DFT results

Formula; Space group; Case; Theory; Average volume per atom [Å3/atom]; experiment
FeB-type MnB; Pnma; spins parallel; GGA-PBEsol; 8.1; MnB (Pnma): volume = 8.58 Å³/atom (diffraction)
Cd3Hg2Zn3S8; P3m1; -1.5% uniaxial strain along [0001]; Stillinger-Weber (force field); 22.7; -
Ni4Pd3Pt; I4/mmm, #139; (001) in-plane biaxial strain of -3%; EAM (force field); 12.7; -
LaSiTe3; P-31m, #162; -; MACE-MPA-0+D3(BJ) (machine-learned potential); 34.3; -
C2H2BClF3N; P-1, #2; external pressure of 0.5 GPa; r²SCAN+D3(BJ); 11.7; C2H2BClF3N (P-1) at ambient pressure: volume = 12.98 Å³/atom (173 K, diffraction)
ordered VS0.8Se1.2; P3m1, #156; -1.2% strain applied along the [1-100] axis; r²SCAN+D3(BJ); 18.4; -
GeSb2S2Te2; Imm2; -; GGA-PBEsol; 27.3; -
Mg3SSe2; Immm, #71; -; r²SCAN; 19.4; -
CdGe2MgRh8Zn4; I4/mmm, #139; -; r²SCAN; 13.9; -
CoTa7; Pm-3, #200; (001) in-plane biaxial strain of +0.75%; GGA-PBEsol; 17.1; -
Al2In2Li4S5Se3; P1, #1; (100) in-plane biaxial strain of +0.5%; GGA-PBEsol; 22.3; -
Fe3Hf4Mn; P4/mmm, #123; external pressure of 2 GPa; PET-OMat-S (machine-learned potential); 15.3; -
boron monophosphide; P42/mnm, #136; -; r²SCAN; 12.3; BP (F-43m): volume = 11.77 Å³/atom (diffraction)
Li2CdSiSe2Te2; Fmm2; -; GGA-PBEsol; 26.4; -
Ag3CuSe2; Ibam, #72; -; r²SCAN; 20.4; -
InBi; P4/nmm; +1.5% biaxial strain in the (100) plane; GGA-PBEsol; 29.7; unstrained InBi (P4/nmm): volume = 29.88 Å³/atom (diffraction)